Cu (Fm-3m) | r²SCAN | cell volume per atom: 11.5 Å3/atom [measured: volume 11.79 Å³/atom (293 K, diffraction)]
rocksalt hafnium monocarbide (Fm3̄m) | PET-OMAD-S (machine-learned potential) | cell volume per atom: 12.2 Å3/atom
trigonal Mg₂SrSb₂ (P3̄m1), -2% equibiaxial strain in (0001) | r²SCAN | cell volume per atom: 29.6 Å3/atom [measured: unstrained Mg2SrSb2 (P-3m1): volume 29.96 Å³/atom (diffraction)]
rutile stannic oxide, -1% equibiaxial strain in (001) | MACE-MPA-0+D3(BJ) (machine-learned potential) | cell volume per atom: 12.2 Å3/atom [measured: unstrained SnO2 (P42/mnm): volume 11.92 Å³/atom (diffraction)]
zincblende zinc(II) oxide | PET-OMAD-S (machine-learned potential) | cell volume per atom: 11.8 Å3/atom [measured: ZnO (P63mc): volume 11.90 Å³/atom (293 K, diffraction)]
rocksalt lithium iodide, +1.5% equibiaxial strain in (001) | PBE+D3 | cell volume per atom: 27.0 Å3/atom [measured: unstrained LiI (Fm-3m): volume 27.00 Å³/atom (diffraction)]
hexagonal Ti₃HfN₄ (P6̄m2) | r²SCAN | cell volume per atom: 10.0 Å3/atom
ZrNi2Si2 (Fmmm) | GGA-PBEsol | cell volume per atom: 13.4 Å3/atom [measured: ZrNi2Si2 (I4/mmm): volume 13.61 Å³/atom (diffraction)]
rhombohedral In₂NP (R3m) | PET-OMAD-S (machine-learned potential) | cell volume per atom: 20.2 Å3/atom
rhombohedral ZnBeSeTe (R3m), -3% equibiaxial strain in (0001) | PET-MAD-S 1.6 (machine-learned potential) | cell volume per atom: 21.6 Å3/atom
cubic AlRu₂Mo (Fm3̄m) | LDA | cell volume per atom: 13.6 Å3/atom
fluorite-type Ga₂Pt | revPBE | cell volume per atom: 18.6 Å3/atom [measured: volume 17.21 Å³/atom (diffraction)]
galena (lead sulphide) (Fm3̄m) | r2SCAN+rVV10 | cell volume per atom: 26.1 Å3/atom [measured: volume 25.86 Å³/atom (120 K, diffraction)]
B20 AlPt | LAK | cell volume per atom: 14.7 Å3/atom
muriate of potash, P = 4 GPa | GGA-PBEsol | cell volume per atom: 26.3 Å3/atom [measured: KCl (Fm-3m) at ambient pressure: volume 31.15 Å³/atom (diffraction)]
rock-salt TaC (Fm-3m), -1.6% biaxial strain in the (001) plane | GGA-PBE | cell volume per atom: 10.9 Å3/atom [measured: unstrained TaC (Fm-3m): volume 11.04 Å³/atom (diffraction)]